Computed values

At the rev-vdW-DF2 level, Tl4LiBr3I2 (C2/m, No. 12) shows a volume of 37 Å³ per atom.

According to r2SCAN0, RhAlF6 (R-3, No. 148) has a volume of 11 Å³ per atom.

At the rMS-RPBEl level, VNbN2 (Pmm2, No. 25) (superlattice period 1 + 1) shows a volume of 10 Å³ per atom.

According to r2SCAN+SOC, Li2MgSiTe4 (I-42m, No. 121) (-2% [100] uniaxial strain) has a volume of 30 Å³ per atom.

At the DFT-PBEsol level, AlGa2Sb3 (Pmm2, No. 25) shows a volume of 29 Å³ per atom.

At the DFT-HSE06 level, CaB2C2 (Pnnm) shows a volume of 11 Å³ per atom.

According to LC-ωPBE, CuAu-ordered InCuS2 (P-4m2, No. 115) has a volume of 21 Å³ per atom. In experiments on InCuS2 (I-42d), the volume is 21.22 Å³/atom (diffraction).

According to MACE-MPA-0+D3(BJ) (machine-learned potential), β-GaS (P63/mmc) (-1.5% uniaxial strain along [0001]) has a volume of 21 Å³ per atom. Experimentally, unstrained GaS (P63/mmc) has a volume of 21.57 Å³/atom (diffraction).

According to SG4, InSrN (P4/nmm, No. 129) has a volume of 20 Å³ per atom.

According to DFT-HSE06, BaLaIn4 (P6/mmm) (remark: doubtful: it relaxed to a cell whose proportions differ from the given one's by over 8%) has a volume of 32 Å³ per atom.

According to DFT-PBEsol, Ti2CaSrN4 (P4mm, No. 99) has a volume of 14 Å³ per atom.

According to DFT-HSE06, Pd5Sr (P6/mmm, No. 191) has a volume of 19 Å³ per atom. Measurements on it find a volume of 18.37 Å³/atom (diffraction).

At the CHGNet 0.3.0 (machine-learned potential) level, FeCeGe3 (I4mm, No. 107) shows a volume of 18 Å³ per atom.

According to DFT-PBEsol, MgP4 (P21/c, No. 14) has a volume of 19 Å³ per atom. In experiments on it, the volume is 19.46 Å³/atom (diffraction).

At the Tersoff (force field) level, GeSi3 (Cc) (+3% uniaxial strain along [100]) shows a volume of 19 Å³ per atom.

According to r2SCAN+rVV10+SOC, Sn2S3Te (P-3m1) (+1% biaxial strain in the (0001) plane) has a volume of 26 Å³ per atom.